Calculated properties

| Crystal | Symmetry | Case | Theory | Remark | Calculated smallest direct gap [eV] | measured |
|---|---|---|---|---|---|---|
| WMoSe4 | Pmma | sheet, 1 layer | vdW-DF-cx | - | 1.534 | bulk WMoSe4 (alloy, P63/mmc): smallest direct gap = 1.6 eV (80 K, reflectance) |
| In2BrI | Amm2 | sheet, 2 layers | rev-vdW-DF2 | - | 1.606 | - |
| GeSiO4 (001) surface | #4 | film thickness 7.1 Å | PBE | - | 2.733 | - |
| SnSi2Ge3 (11-20) surface | #156 | d_slab = 8.1 Å, hydrogen termination | PBEsol | - | 1.152 | - |
| In2GaAl2Sb5 (11-20) surface | #160 | film thickness 9.0 Å | PBE | - | 0.967 | - |
| zinc-blende ZnS (110) surface | - | film thickness 15.4 Å | HSE06@PBE | - | 3.477 | bulk ZnS (zinc blende, F-43m): band gap = 3.7 eV |
| tantalum(V) oxide (Ta2O5) | #65 | (110) surface plane, film thickness 11.0 Å | SCAN | - | 3.257 | bulk Ta2O5 (Amm2): band gap = 4.0 eV (powder, diffuse reflectance) |
| gamma-cuprous chloride (110) surface | - | film thickness 5.6 Å | HSE06 | - | 3.197 | bulk CuCl (sphalerite, F-43m): band gap = 3.4 eV (4.2 K, direct) |
| O3-LiMoO2 (11-20) surface | - | film thickness 5.5 Å | LDA | doubtful: the gap is so narrow that the bands may be crossed or inverted | 0.170 | - |
| CdPbSSe (11-20) surface | #160 | film thickness 8.2 Å | PBEsol | - | 1.588 | - |
| In2GaAlN4 (11-20) surface | #156 | film thickness 5.1 Å | r²SCAN+D3(BJ) | - | 0.876 | - |
| MgH4ZnO4 | #10 | two-dimensional structure, 2-layer slab | HSE06@PBE | - | 4.548 | - |
| Mo3Se2S4 | #1 | two-dimensional structure, thickness 1 layer | LDA | - | 1.702 | - |
| InGaAl2N4 (11-20) surface | #156 | film thickness 8.1 Å | HSE06@PBE | - | 2.350 | - |
| BaZnF4 | Cmc21 | (010) surface, 14.6 Å film | r²SCAN+D3(BJ)-ATM | - | 5.435 | - |
| Cs2SnI6 | Fm-3m | (111) surface, 20.9 Å film | AM05 | - | 0.328 | - |